DFT results

crystal; symmetry; functional; result; experimental value
Ni4IrCu; C2/m; DFT-r2SCAN; "magnetic moment on the iridium atom 0.64 Bohr magnetons; magnetic moment on the copper atom 0.08 Bohr magnetons"; -
Y5Ga3 intermetallic; C2/m, monoclinic; DFT-r2SCAN; average volume per atom 26 A^3/atom; Y5Ga3 (P4/ncc): volume = 25.85 Å³/atom (diffraction)
CaBe2Ge2-type Co2ThP2; -; DFT-r2SCAN; "plasma frequency 3.38 eV; root-mean-square Fermi velocity 4.78 ×10⁵ m/s; ρ0 × λ 21.1 ×10⁻¹⁶ Ω m²; ωp,min 1.37 eV; ħω_p (max) 4.02 eV; ρλ product along the best axis 14.8 ×10⁻¹⁶ Ω m²"; -
GaSbS; Cmc2_1, orthorhombic; r²SCAN+rVV10; "average net Bader charge per Ga atom 0.94 e; average net Bader charge per Sb atom -0.01 e; average net Bader charge per S atom -0.94 e"; -